At the DFT-r2SCAN level, Y₂Rh₃CuSi₄ (space group P4̄m2, tetragonal) shows a cell volume per atom of 16.3 Å³ per atom.
At the DFT-r2SCAN level, RbEu4F10 (space group I4/mmm) shows a cell volume per atom of 16.8 Å³ per atom.
At the DFT-r2SCAN level, CuMnSe₂ (space group P4̄m2, tetragonal) shows a cell volume per atom of 22.2 Å³ per atom.
At the r2SCAN+rVV10 level, CdAs2 (space group Pna21) shows a cell volume per atom of 27.1 Å³ per atom.
According to DFT-r2SCAN, Ta₄CuSi (space group I422, tetragonal) has a cell volume per atom of 15.9 Å³ per atom.
At the DFT-r2SCAN level, CsAgAc₂F₈ (space group P2/m, monoclinic) shows a cell volume per atom of 19.6 Å³ per atom.
According to DFT-r2SCAN, LaAuGe (space group P6̄m2, hexagonal) has a cell volume per atom of 24.1 Å³ per atom. Experimentally, LaAuGe (P63mc) has a volume of 23.45 Å³/atom (diffraction).
At the DFT-r2SCAN level, Y₃RhZn₂ (space group Cmmm, orthorhombic) shows a cell volume per atom of 21.6 Å³ per atom.
According to DFT-r2SCAN, Sc₄Ir₂ZnGa (space group R3̄m, rhombohedral) has a cell volume per atom of 17.4 Å³ per atom.
At the DFT-r2SCAN level, MnZr4Se8 (space group C2/m) shows a cell volume per atom of 24.1 Å³ per atom.
According to r2SCAN+rVV10, Cs₃Pb₂PaSe₆ (space group C2/m, monoclinic) has a cell volume per atom of 34.3 Å³ per atom.
According to DFT-r2SCAN, RhPdSn (space group P6₃/mmc, hexagonal) has a cell volume per atom of 16.3 Å³ per atom.